Ba3RhC3N3 (P63/m): theory against experiment

### Lattice constant c
| source | value | notes |
|---|---|---|
| expt. | 5.816 Å | 293 K, synchrotron powder diffraction |
| r²SCAN | 5.814 Å | calculated |

### Lattice constant a
| source | value | notes |
|---|---|---|
| expt. | 9.233 Å | 293 K, synchrotron powder diffraction |
| r²SCAN | 9.266 Å | calculated |

### Highest zone-center phonon (calculated without LO-TO splitting)
| source | value | notes |
|---|---|---|
| expt. | 1728 cm⁻¹ | powder, Raman spectroscopy |
| r²SCAN | 1781 cm⁻¹ | calculated |